Computed values

Task: estimate the r2SCAN meta-GGA result for YHS in P-6m2.
Answer: heat of formation -1.78 eV atom⁻¹

Q: What does HSE06 hybrid DFT give for Na2BaSnS4 in I-42m?
A: The calculated energy gap is 3.61 eV.
When Na2BaSnS4 (I-42d) is measured, the band gap is 3.27 eV (powder).

Task: estimate the r2SCAN meta-GGA result for the (110) surface of AgZn2AlTe4 in I-42m.
Answer: surface energy σ 0.32 J m-2

Q: What does r²SCAN+rVV10 give for CaSn2Sb2 in R-3m?
A: The current spin polarisation (positive for majority spin) is 0.00 %, the root-mean-square Fermi speed ⟨v_F²⟩^(1/2) is 4.77 10⁵ m/s, the minimum plasma energy ħω_p over all directions is 0.83 eV, the ρ × λ is 200.1 10⁻¹⁶ Ω m², the ρλ figure of merit along the optimum axis is 173.1 10⁻¹⁶ Ω m² and the highest ρλ among the transport axes is 291.0 10⁻¹⁶ Ω m².